Simulation summary

[DFT (PBEsol)] ordered In0.75Ga0.25P [I-43m]: computed band gap = 0.00 eV; vs measured: In0.75Ga0.25P (P63mc): band gap = 1.6 eV (nanostructure, 10 K, photoluminescence assigned to band-to-band emission)
[SevenNet-l3i5+D3(BJ) (machine-learned potential)] ordered AlTe0.25Se0.5S0.25 [P3m1]: volume = 26.0 Å³ per atom
[r2SCAN meta-GGA] PbCaZr2O6 [I-42m] (remark: doubtful): electron effective mass = 0.52 electron masses
[DFT-LDA] GaB2PAs2 [P3m1]: volume = 15.5 Å³ per atom
[DFT (PBEsol)] FeB-type YNi [Pnma]: volume = 19.3 Å³ per atom; vs measured: volume = 20.34 Å³/atom (diffraction)
[r2SCAN+rVV10] BiAlO3 [P6_3/mmc], cell parameters taken from LuAlO3: electron effective mass = 0.28 electron masses
[DFT (PBEsol)] Al6P5As [P-4m2], at 1 GPa: volume = 20.6 Å³ per atom
[DFT (PBE)] WSSe, ultrathin sheet: mean in-plane Young's modulus of the sheet = 125.3 N/m
[RPBE] Sr3NbTi2O9 [P4/mmm], (001) in-plane biaxial strain of -4.5% (remark: doubtful): density of states within about 0.4 eV of the Fermi level = 0.175 states/eV per atom
[optB86b-vdW] La2Au4AgSn [R-3m] (remark: doubtful: it includes the strain energy of another functional's geometry): formation energy = -0.67 eV per atom
[MACE-MPA-0 (machine-learned potential)] Ba3MgSn4O12 [Pmm2]: formation energy = -2.21 eV per atom
[DFT (PBEsol)] TiSi3Ge4 [P-43m]: volume = 22.4 Å³ per atom
[HSE06 hybrid DFT] Ge2SbGaSe5 [P3m1]: computed band gap = 0.26 eV
[B3LYP] AlB3N2P2 [R3m], under 9 GPa: computed band gap = 2.22 eV
[TPSS] CsCuCl2 [Cmcm]: electron effective mass = 0.36 electron masses
[DFT (PBE)] Mn5Co3Pt2 [P4/mmm]: density = 10.77 g/cm³, mean distance to the nearest neighbour = 2.546 Å, lattice constant a = 2.864 Å, lattice constant c = 15.81 Å, mean distance from the Mn site to its first shell of neighbours = 2.650 Å